Mo3Rh2Cu3 (space group R32); HSE06 hybrid DFT; bulk modulus: 219 GPa
C₂H₃AuClN (space group P2₁/m, No. 11); HSE06+BSE; binding energy of the lowest direct exciton: 1.190 eV; energy of the lowest bright exciton: 3.403 eV; onset of strong absorption (10 per μm): 3.263 eV; reflectance at 589 nm: 12.14 %; refractive index at 589 nm: 2.070
ReTa₄Te₁₀ (space group Cm, No. 8), +2% (001) biaxial strain; r2SCAN meta-GGA; density of states within about 0.4 eV of the Fermi level: 0.480 states/eV per atom
BP (space group P6₃/mmc, No. 194), -0.75% (0001) biaxial strain; r2SCAN meta-GGA; calculated smallest direct gap: 1.027 eV [experimental value: BP (F-43m): smallest direct gap 4.25 eV (film, photo- and electroreflectance)]
C₁₆H₆Cl₂N₄ (space group P2₁/c, No. 14), pressure: 1 GPa; HSE06+D3(BJ) (remark: doubtful: the cell may not be fully relaxed); mean electron effective mass: 2.08 electron masses
Hf3Ni (space group I4/mmm); PET-OMat-S (machine-learned potential); elastic constant C11: 77.65 GPa; elastic constant C12: 136.4 GPa; elastic constant C13: 96.03 GPa; elastic constant C33: 132.7 GPa; elastic constant C44: 16.13 GPa
Ba₂HP (space group P4/nmm, No. 129); HSE06 hybrid DFT; formation energy: -0.90 eV per atom
Mn₃P₄ (space group Immm, No. 71); DFT (PBEsol); formation energy: -0.03 eV per atom
La₂O₇Sn₂ pyrochlore; WC; mean electron effective mass: 0.32 electron masses
Al₉N₂Y₃ (space group P3̄m1, No. 164); r2SCAN meta-GGA; density: 3.449 g/cm³; mean distance to the nearest neighbour: 2.451 Å; lattice constant a: 6.296 Å; lattice constant c: 7.540 Å; mean distance from the Y site to its first shell of neighbours: 2.970 Å
AlO₆ScY₂ (space group R3̄, No. 148), +1.6% [0001] uniaxial strain, lateral dimensions fixed; DFT (PBEsol); static dielectric constant: 23.7
AlRe₈Ti₃ (space group P3m1, No. 156), +3% (0001) biaxial strain; rSCAN (remark: doubtful: the average over energy may be far from the value at the Fermi level itself, and can even change the other way); density of states within about 0.4 eV of the Fermi level: 0.792 states/eV per atom
AlCuPtSc (space group F4̄3m, No. 216); OFR2 (remark: doubtful: it includes the strain energy of another functional's geometry); formation energy: -0.81 eV per atom
BrF₂I₃K₂ (space group I4mm, No. 107); HISS; calculated band gap: 2.41 eV
GeNi₃Pd₂Si₃ (space group Amm2, No. 38); r2SCAN meta-GGA; longest distance from Ge to its first shell of neighbours: 2.790 Å
Ta2Ni (space group I4/mmm); r2SCAN meta-GGA; density of states within about 0.2 eV of the Fermi level: 0.967 states/eV per atom; mean Fermi velocity: 3.855 10⁵ m/s; elastic constant C11: 227.7 GPa; elastic constant C12: 215.9 GPa; elastic constant C13: 182.0 GPa; elastic constant C33: 297.9 GPa
C4H6Se (space group C2/c); SCAN+rVV10; formation energy: 0.07 eV per atom
InAl4As4Sb (space group R3m), +1% biaxial strain in the (0001) plane; SCAN; mean electron effective mass: 0.09 electron masses
Nb₂SSe₇Ta₂ (space group P3m1, No. 156); optB88-vdW; density of states within about 0.4 eV of the Fermi level: 0.530 states/eV per atom
B₃In₄P₇ (space group Imm2, No. 44), pressure: 6 GPa; HSE06 hybrid DFT; calculated smallest direct gap: 1.077 eV
As₂Mo₂P (space group Cm, No. 8); DFT (PBEsol); volume: 16.6 Å³ per atom
CoO₂Zn (space group Pmmm, No. 47); LDA+U (remark: doubtful); mean electron effective mass: 0.88 electron masses
CGaV₃ (space group Pm3̄m, No. 221), fixed Ti₃GaC cell; DFT (PBEsol); bulk modulus: 110 GPa
AlB₂Ga₂N₅ (space group Imm2, No. 44), strained +5.4% in shear between [010] and [001]; mBJ; onset of strong absorption (10 per μm): 5.382 eV; reflectance at 589 nm: 13.17 %; refractive index at 589 nm: 2.139; extinction coefficient at 589 nm: 0.000; refractive index at 193 nm: 2.603; extinction coefficient at 193 nm: 0.364
AlFe₃InSi₃ (space group P1̄, No. 2), +1% (001) biaxial strain; r2SCAN meta-GGA; calculated band gap: 0.28 eV
PtCu2 (space group C2/m), at 16 GPa; HSE06 hybrid DFT; density of states within about 0.2 eV of the Fermi level: 0.265 states/eV per atom
Mo₃Ti₄ (space group I4/mmm, No. 139); DFT (PBEsol); calculated band gap: 0.00 eV
AlBN₂ (space group R3m, No. 160); SCAN; volume: 8.2 Å³ per atom
Ni₂Sc₂Zn (space group Immm, No. 71), pressure: 2 GPa; r2SCAN meta-GGA; volume: 15.4 Å³ per atom
α-As₂Te₃ (space group C2/m, No. 12), strained +4.5% in shear between [001] and [010]; M06-2X; calculated smallest direct gap: 2.467 eV [experimental value: unstrained As2Te3 (C2/m): band gap 1.0 eV (298 K)]
Sr2HfSnO6 (space group P4/mmm); r2SCAN meta-GGA; lattice constant a: 4.095 Å; lattice constant c: 8.140 Å; density: 6.916 g/cm³; mean distance to the nearest neighbour: 2.205 Å
TaTcIrIn (space group P42/mmc); PET-OMAD-S (machine-learned potential); formation energy: -0.18 eV per atom